Calculations on the (11-20) surface of SnCdSeTe in R3m (6.4 Å film) with r²SCAN yield an electron affinity χ of 3.42 eV.

Calculations on the (010) surface of Mg4Se3Te in Cm (6.4 Å film) with SevenNet-l3i5+D3(BJ) (machine-learned potential) yield a surface energy of 0.63 J/m^2.

With PBE+D3(BJ), we obtain for tin-site vanadium (next to 3 S and 3 Se) in trigonal Sn₂S₃Se in #156 (1 of 8 replaced) an energy of substitution of -0.48 eV.

With HSE, we obtain for a two-dimensional crystal of WMoSe₃Te a theoretical energy gap of 1.75 eV.

With HSE06@PBE, we obtain for a (100)-oriented tetragonal Tl₂ZnGeSe₄ surface in #121 (thickness t = 7.9 Å) a theoretical minimum direct band gap of 1.464 eV.

With r²SCAN, we obtain for orthorhombic Zr₃Ru₂WSi₃ in #38 (remark: doubtful: it includes the strain energy of another functional's geometry) an enthalpy of formation of -0.88 eV/atom.

With GGA-PBE, we obtain for orthorhombic Ca₂SeSO₆ in #31 a mean S–neighbor distance (3 nearest neighbors) of 1.559 Å.

With PET-OMat-S+D3(BJ) (machine-learned potential), we obtain for a two-dimensional crystal of rhombohedral Bi₂S₃ in #166 (layer count 2) a cleaving energy of 0.33 J/m^2.

Calculations on rhombohedral Ca₂SeTe in #166 with GGA-PBE yield a mean atomic volume of 29.5 Å^3/atom.

With MACE-MPA-0 (machine-learned potential), we obtain for arsenic-site tin in wurtzite BAs ((0001)-oriented, in-plane biaxial strain of -2%, 1 of 18 sites doped) an energy of substitution of 1.82 eV.

Calculations on a neutral carbon vacancy defect in tetragonal SnC in #119 (Sn-rich chemical potentials, 32 atoms per supercell, biaxial ε∥ = -1.5% in (001)) with GGA-PBEsol yield a defect formation energy of 2.01 eV.

Calculations on a neutral germanium vacancy defect (3-fold site) in rhombohedral SnSi₃C₂Ge₂ in #160 (supercell of 32 atoms) with GFN1-xTB (tight binding) yield a DOS within ~0.4 eV of EF of 0.206 states/eV per atom.

With r2SCAN+rVV10, we obtain for hexagonal WVS₂Te₂ in #187 a DOS within ~0.4 eV of EF of 0.269 states/eV per atom, a spin polarisation of the electronic states near the Fermi level of -42.41 % and a largest single-site spin moment (m_max) of 1.020 μB.

With GGA-PBEsol, we obtain for hexagonal CaCuP in #194 a DOS within ~0.2 eV of EF of 0.166 states/eV per atom.

With GGA-PBE, we obtain for a (010)-oriented orthorhombic Y₂Sc₃N₅ surface in #71 (thickness t = 4.7 Å) a surface energy of 0.97 J/m^2.

With GGA-PBEsol, we obtain for tetragonal Ca₄AsSbO in #107 a mean atomic volume of 23.7 Å^3/atom.

With r²SCAN, we obtain for hexagonal Al₃Ir in #194 a DOS within ~0.4 eV of EF of 0.272 states/eV per atom.

Calculations on a (110)-oriented CsCl-type CoAl surface (thickness t = 11.9 Å) with r²SCAN (remark: doubtful: it includes the strain energy of another functional's geometry) yield a surface energy of 2.42 J/m^2.

Calculations on monoclinic NbVW₂S₇Se in #6 with GFN1-xTB (tight binding) yield a DOS within ~0.4 eV of EF of 0.655 states/eV per atom and a highest zone-center phonon frequency of the computed cell of 400.9 cm^-1.

Calculations on antimony-site tin in trigonal Ga₃PAsSb in #156 (1 of 4 replaced) with PBE+D3(BJ) (remark: doubtful) yield a net spin magnetic moment per cell of 0.482 μB and a largest single-site spin moment (m_max) of 0.144 μB.

Calculations on a (100)-oriented monoclinic Fe₄Co surface in #12 (thickness t = 10.5 Å) with WC (remark: doubtful: it includes the strain energy of another functional's geometry) yield a surface energy of 3.58 J/m^2.

With r²SCAN, we obtain for rhombohedral Li₄TaBiNbVO₁₂ in #146 (remark: doubtful: it includes the strain energy of another functional's geometry) a ΔE_mix vs. R3 Li₄TaBiNb₂O₁₂ and R3 Li₄TaBiV₂O₁₂ of 3.222 meV atom⁻¹.

With r²SCAN, we obtain for a (100)-oriented orthorhombic Sr₂Pt₂Cd surface in #71 (thickness t = 6.8 Å) a DOS within ~0.2 eV of EF of 0.335 states/eV per atom.

Calculations on body-centered tetragonal Sn in #139 with GGA-PBE yield a cell length a of 3.548 Å, a lattice parameter c of 4.405 Å, a density of 7.110 g/cm^3, a nearest-neighbor distance averaged over all atoms of 3.338 Å and a shortest interatomic contact of 3.338 Å. As measured, it has a = 3.182, c = 5.831 Å (diffraction). As measured, Sn (white (β), I41/amd) has a density of 7.28 g/cm³ (298 K).